Simulation summary

Task: estimate the HSE06 result for caesium silver bismuth bromide double perovskite.
Answer: computed bandgap energy 2.24 eV
As measured, it has a band gap of 2.05 eV (cubic double perovskite, powder, UV-Vis absorption).

Task: estimate the r2SCAN result for orthorhombic TaHfN (Pmn21, No. 31).
Answer: E_f -1.21 eV atom⁻¹

Task: estimate the r2SCAN+D3(BJ) result for orthorhombic In4PAsSb2 (Pmm2, No. 25) (under 6 GPa).
Answer: computed smallest direct gap 0.574 eV

Q: What does DD-r2SCANH give for tetragonal MgO (magnesium monoxide) (P42/mnm, No. 136)?
A: The computed smallest direct gap is 7.195 eV.
When MgO (Fm-3m) is measured, the band gap is 7.7 eV (approximate).

Task: estimate the PET-OMat-S (machine-learned potential) result for tetragonal PdRh (I41/amd, No. 141).
Answer: lowest optical phonon frequency at Γ (imaginary shown as negative) 147.6 cm⁻¹

Task: estimate the AM05 result for SrMgGa4 (P-6m2).
Answer: E_f -0.34 eV atom⁻¹

Task: estimate the MS1 result for BaRaPd2O6 (P3m1) (remark: doubtful).
Answer: hole conductivity effective mass (directional harmonic mean) 2.110 m_e

Q: What does BEEF-vdW give for tetragonal AuPt5 (P4/mmm, No. 123) (+2.4% (001) biaxial strain, out-of-plane dimension fixed)?
A: The DOS within ~0.2 eV of EF is 1.633 states/eV per atom, the total energy per atom referenced to zero strain is 22.30 meV atom⁻¹ and the mean in-plane stress σ∥ (positive = tensile) is 8.438 GPa.

Q: What does r2SCAN give for tetragonal Li2TiHf (P4mm, No. 99)?
A: The in-plane ρλ product is 18.67 10⁻¹⁶ Ω m² and the ρλ product along [001] is 15.43 10⁻¹⁶ Ω m².

Q: What does CAM-B3LYP give for tetragonal PbMg2SiAs4 (I-4, No. 82)?
A: The average volume per atom is 26.0 Å^3/atom.

Q: What does r2SCAN give for BeTe (F-43m)?
A: The lattice parameter a is 5.663 Å, the mass per unit volume is 4.998 g/cm3, the average nearest-neighbor distance is 2.452 Å, the min. Te–1NN distance is 2.452 Å and the maximum first-shell Te–neighbour separation r_max is 2.452 Å.
When BeTe (F-43m) is measured, a = 5.626 Å (sphalerite, 298 K) and the density is 5.09 g/cm³ (zincblende, calculated density).

Q: What does PBEsol give for tetragonal Zn3Au4Hf (P4/mmm, No. 123)?
A: The lowest optical phonon frequency at Γ (imaginary shown as negative) is 38.70 cm⁻¹.

Q: What does HSE06 give for cubic AuPdCa2 (Fm-3m, No. 225) (+1% (110) biaxial strain, out-of-plane dimension fixed)?
A: The computed bandgap energy is 0.00 eV.

Task: estimate the LDA result for tetragonal Sn2Ni2PbO7 (I4/mmm, No. 139) (using the BaNi2Sn2O7 cell parameters).
Answer: DOS within ~0.4 eV of EF 0.346 states/eV per atom, DOS spin polarization near EF -34.35 % and maximum site-projected spin moment 1.405 Bohr magnetons

Task: estimate the r2SCAN result for orthorhombic MoTaGe2Si2 (Amm2, No. 38).
Answer: EPC constant λ 0.252 and electronic MFP λe (T = 300 K) 11.54 nm

Task: estimate the PBE0-1/3 result for Sn3Si2Ge (Imm2) (-1.5% biaxial strain in the (001) plane).
Answer: computed bandgap energy 1.81 eV

Task: estimate the PBEsol result for CsIn3Br4 (Cmmm) (on the lattice of TlIn3Br4) (remark: without LO-TO splitting).
Answer: highest Γ-point phonon frequency 113 cm⁻¹

Task: estimate the PBEsol result for BeO (P42/mnm) (+4.5% biaxial strain in the (110) plane, other dimensions held).
Answer: computed bandgap energy 6.17 eV
As measured, unstrained BeO (P63mc) has a band gap of 10.6 eV.

Task: estimate the r2SCAN result for In5Ga2Sb7 (R3m).
Answer: lowest optical phonon frequency at Γ (imaginary shown as negative) 21.72 cm⁻¹, κl,avg (300 K) 10.00 W/(m K), basal-plane (⊥ c) lattice thermal conductivity at T = 300 K 10.91 W/(m K), phonon thermal conductivity along the c-axis at 300 K 8.185 W/(m K) and isotropic average of the lattice thermal conductivity tensor at 300 K in the absence of isotopic disorder 10.07 W/(m K)

Q: What does r2SCAN give for Rb2ScGaBr6 (R-3) (remark: without LO-TO splitting)?
A: The highest Γ-point phonon frequency is 225 cm⁻¹.

Q: What does PBEsol give for B2 RuTi (Pm-3m, No. 221) (+2.25% shear, axes [001] and [110])?
A: The lowest optical phonon frequency at Γ (imaginary shown as negative) is 223.5 cm⁻¹.

Task: estimate the r2SCAN result for tetragonal Zn4MgSSe4 (I-4m2, No. 119) (uniaxial strain ε = -1% along [001]).
Answer: total energy per atom referenced to zero strain 0.339 meV atom⁻¹ and uniaxial tensile stress (negative in compression) -0.472 GPa

Task: estimate the HSE06 result for rhombohedral SnGeO3 (R3m, No. 160) (using the ZnGeO3 cell parameters).
Answer: computed bandgap energy 1.44 eV

Task: estimate the PBEsol result for tetragonal SnCuPdZn (I-4m2, No. 119).
Answer: lowest optical phonon frequency at Γ (imaginary shown as negative) 99.86 cm⁻¹, phonon resistivity ρph perpendicular to c at T = 300 K 9.536 μΩ·cm, phonon-limited resistivity along the c axis at 300 K 19.84 μΩ·cm, EPC constant λ 0.304 and electronic MFP λe (T = 300 K) 12.75 nm